Simulation summary

r2SCAN+U+rVV10 predicts that trigonal MgZn2MnO4 [P3m1, #156] has a calculated Eg of 0.88 eV.
DFT (PBE) predicts that CaSiH6 [R-3] has a calculated Eg of 1.50 eV.
hybrid DFT (HSE06) predicts that rhombohedral K4BeP2 [R-3m, #166] has a calculated Eg of 1.83 eV.
an optimally tuned hybrid with spin-orbit coupling predicts that tetragonal LuOCl [P4/nmm, #129] has a calculated Eg of 7.88 eV.
hybrid DFT (HSE06) predicts that cubic Rb2HgTe [Fm-3m, #225] has a calculated Eg of 2.58 eV.
hybrid DFT (HSE06) gives trigonal LaAgSnSe3 [P3m1, #156] a calculated Eg of 1.75 eV.
hybrid DFT (HSE06) predicts that orthorhombic RhTeCl [Pmmn, #59] has a calculated Eg of 0.00 eV. In experiments on RhTeCl (Cm), the band gap is 0.7 eV (295 K, transmission EELS onset).
DD-RSH-CAM with spin-orbit coupling predicts that monoclinic BaAl2Se2S2 [C2, #5] has a calculated Eg of 5.23 eV.
hybrid DFT (HSE06) predicts that orthorhombic ordered K1.5Na0.5NiAs2 [Pmmn, #59] has a calculated Eg of 1.34 eV.
hybrid DFT (HSE06) gives trigonal CrFeBe4 [P-3m1, #164] a calculated Eg of 0.00 eV.
DFT (r2SCAN) gives hexagonal RbAu4In6 [P-6m2, #187] a calculated Eg of 0.00 eV.
DD-r2SCANH with spin-orbit coupling predicts that cubic Ag3PS4 [I-43m, #217] has a calculated Eg of 2.40 eV. In the lab, Ag3PS4 (Pmn21) shows a band gap of 2.43 eV (powder, diffuse reflectance).